Calculated properties

Pb<sub>2</sub>OF<sub>2</sub> (No. 115)
functional: HSE06 hybrid DFT
computed E<sub>gap</sub>: 1.10 eV

HfGeTe<sub>4</sub> (No. 36)
functional: r2SCAN+D4
minimum VB1–VB2 splitting over states near the VBM: 0.19 eV
smallest principal effective mass of holes: 0.30 m₀
effective hole mass m<sub>h</sub>* along the direction of largest mass: 0.90 m₀
energy separation between the highest and second-highest valence bands at the VBM k-point: 0.29 eV
maximum-to-minimum intralayer m<sub>h</sub>* ratio: 3.0
lightest in-plane hole effective mass: 0.30 m₀

defect chalcopyrite zinc gallium telluride (No. 82), temperature: 300, bands: hse06, carriers: holes, doping: 19
functional: derived from HSE06 and from r2SCAN's bands fitted to HSE06's (with spin-orbit coupling)
computed band gap including spin-orbit coupling: 1.59 eV
experiment: band gap 1.35 eV (defect chalcopyrite, 298 K)

Ca<sub>2</sub>BeAs<sub>2</sub> (No. 187), temperature: 300
functional: Boltzmann equation in PET-MAD, on a structure that the potential relaxed and DFT didn't
mean LTC at 300 K (phonon Boltzmann equation, machine-learned force field): 4.98 W m⁻¹ K⁻¹
lattice thermal conductivity along the most conductive direction at 300 K from the Boltzmann transport equation with a machine-learned potential: 6.37 W m⁻¹ K⁻¹
lattice contribution to the thermal conductivity at 300 K, minimized over direction (Boltzmann equation, ML interatomic potential): 2.22 W m⁻¹ K⁻¹
max/min LTC anisotropy at 300 K (MLIP-BTE): 2.86
orientation-averaged phonon thermal conductivity at 300 K excluding phonon-isotope scattering (BTE with MLIP force constants): 5.00 W m⁻¹ K⁻¹
MLIP-predicted mean relative line width of the phonon modes at 300 K from the Peierls-Boltzmann equation: 1.8 %

Tb<sub>2</sub>HgTl<sub>3</sub> (No. 65)
functional: r2SCAN meta-GGA
mass density: 11.94 g/cc
density of states at the Fermi level: 0.552 per eV per atom

ordered CdGe<sub>0.5</sub>Si<sub>0.5</sub>O<sub>3</sub> (No. 146)
functional: r2SCAN meta-GGA
computed minimum direct band gap: 2.84 eV

Rb<sub>2</sub>PbGeBr<sub>6</sub> (No. 4)
functional: r2SCAN meta-GGA
mass density: 4.39 g/cc
decomposition energy (negative if stable): 2 meV atom⁻¹
cohesive energy E<sub>c</sub>: 2.95 eV atom⁻¹

RbNa<sub>2</sub>AuO<sub>2</sub> (No. 58)
functional: r2SCAN meta-GGA
cell volume per atom: 18.8 A^3/atom
experiment: volume 18.90 Å³/atom (diffraction)

Zn2(BO3)(OH) (P21)
functional: r2SCAN+rVV10
net spin moment: 0.00 μB per atom

SrMg<sub>2</sub>In<sub>2</sub> (No. 139)
functional: r2SCAN meta-GGA
resistivity ρ at 300 K: 19.1 micro-ohm cm

RbMgSF (No. 156)
functional: r2SCAN meta-GGA
computed minimum direct band gap: 4.02 eV

KIrS<sub>2</sub> (No. 166), temperature: 300, mass of: K, mass: 85.5
functional: Boltzmann equation in r2SCAN, with K's mass set to 85.5
coherence fraction κ<sub>C</sub>/(κ<sub>P</sub> + κ<sub>C</sub>) at 300 K from r2SCAN BTE calculations with one element's mass modified: 1 %
r2SCAN BTE 4ph share of heat-carrying phonon scattering at T = 300 K with mass substitution on one element: 21 %
Λ<sub>50</sub> at 300 K (phonon BTE, r2SCAN, mass of one element changed): 32.8 nm

CdMo6Se8 (R-3)
functional: r2SCAN meta-GGA
mass density: 6.95 g/cc
decomposition energy (negative if stable): 31 meV atom⁻¹
cohesive energy E<sub>c</sub>: 4.26 eV atom⁻¹
density of states at the Fermi level: 0.65 per eV per atom

wurtzite-derived Zn<sub>3</sub>MoN<sub>4</sub>
functional: r2SCAN meta-GGA
net spin moment: 0.00 μB per atom

ordered PbBr<sub>0.5</sub>Cl<sub>1.5</sub> (No. 31)
functional: r2SCAN+rVV10
net spin moment: 0.00 μB per atom

PtB2 (R-3m)
functional: r2SCAN meta-GGA
net spin moment: 0.00 μB per atom

Rb<sub>3</sub>LuGe<sub>3</sub>O<sub>9</sub> (No. 5)
functional: r2SCAN meta-GGA
cell volume per atom: 18.0 A^3/atom

NaCaAu<sub>4</sub> (No. 216)
functional: r2SCAN meta-GGA
resistivity ρ at 300 K: 15.7 micro-ohm cm

K2Na6Ni3Ga4 (P-3m1)
functional: r2SCAN+rVV10, from the optical spectrum
intraband plasma frequency: 4.20 eV

Mg3GeN (Pm-3m)
functional: isotropic Eliashberg theory in r2SCAN
r2SCAN superconducting transition temperature from isotropic Eliashberg theory: 3.1 K

CsPtTlP<sub>2</sub> (No. 63)
functional: r2SCAN+rVV10
ΔE<sub>f</sub>: -0.43 eV atom⁻¹

Li<sub>4</sub>MgN<sub>2</sub> (No. 141)
functional: r2SCAN meta-GGA
pure quadrupole resonance frequency of ⁷Li: 0.379 MHz
⁷Li quadrupolar coupling constant: 0.758 MHz

ReCo<sub>2</sub>Al<sub>3</sub>Ge<sub>2</sub> (No. 2)
functional: r2SCAN meta-GGA
largest local moment: 0.55 Bohr magnetons
magnetization: 0.08 T
magnitude of the spin polarisation of the Fermi-level density of states: 32 %
energy of the lowest non-ferromagnetic order relative to the ferromagnetic state: 8 meV per magnetic atom

CsFeAl<sub>2</sub> (No. 129)
functional: DFT (PBEsol)
ΔE<sub>f</sub>: 0.01 eV atom⁻¹